DFT results

compound, space group, system, theory, remark, result, experiment
Ge2Si, P3m1, "neutral Si-on-Ge antisite (site 8 of 8), 36-atom cell, Si-rich", GGA-PBE, -, defect formation energy 0.02 eV, -
monoclinic HfZr2S6, "C2/m, monoclinic", "2D form, 1L nanosheet", PBE+D3(BJ), -, electron affinity 5.27 eV, -
tetragonal Cu2GaAlS4, "I-4, tetragonal", "Hg_Al defect, 1/4 substitution", GGA-PBE, doubtful, net spin moment of the cell 0.120 μB; largest spin moment on one atom 0.016 μB, -
I-Cu2WS4, -, "2D form, 2 ML", LDA, -, mean electron mass 0.59 electron masses, -
β-InSe, -, "2D form, 1L nanosheet", MACE-MPA-0+D3(BJ) (machine-learned potential), -, cleavage energy 0.29 J/m², -
trigonal FeCo2(0001) slab, "P-3m1, trigonal", thickness t = 6.2 Å, GGA-PBEsol, -, work function 4.81 eV, -
monoclinic In4GaP2Sb3, "Cm, monoclinic", "H_i (q = 0) defect, pure-element reservoirs, 30-atom supercell", GGA-PBE, doubtful, defect formation energy 1.03 eV, -
GaAl2AsSb2, P3m1, -, LAK, -, mean electron mass 0.10 electron masses, -
rhombohedral AlF3, -, "V_Al (q = 0) defect, 32-atom simulation cell, Al-rich chemical potentials", LDA, doubtful: it includes the strain energy of another functional's geometry, defect formation energy 18.66 eV, -
As4SeS5, -, 2D form, LDA, doubtful: it includes the strain energy of another functional's geometry, energy of mixing from As2Se3 and As2S3 as such sheets -7.645 meV/atom, -
rutile-type ZrO2(1 0 0) slab, -, thickness t = 12.3 Å, GGA-PBEsol, -, electron affinity 3.92 eV, ZrO2 (phase not stated): electron affinity 2.5 eV
rhombohedral Ga4P2AsSb(11-20) slab, "R3m, rhombohedral", thickness t = 6.0 Å, GGA-PBEsol, -, electron affinity 4.91 eV, -
orthorhombic MnFeGaBi, "Pmn21, orthorhombic", -, MACE-MPA-0 (machine-learned potential), -, lowest optical phonon at the zone centre (negative if imaginary) 55.95 cm⁻¹, -
cubic ZnS(1 1 0) slab, -, thickness t = 11.6 Å, HSE06@PBE, -, electron affinity 3.50 eV, "electron affinity 3.8 eV ((110) face, photoemission ionisation energy minus band gap)"
Al2SeS, -, "Bi substituting for S in a sheet, 1 in 8", LDA, -, net spin moment of the cell 1 μB; largest spin moment on one atom 0.519 μB, -
romarchite (SnO), -, -, PBE+D3(BJ), -, energy of formation -1.34 eV per atom, formation enthalpy -280.7 kJ/mol (298 K)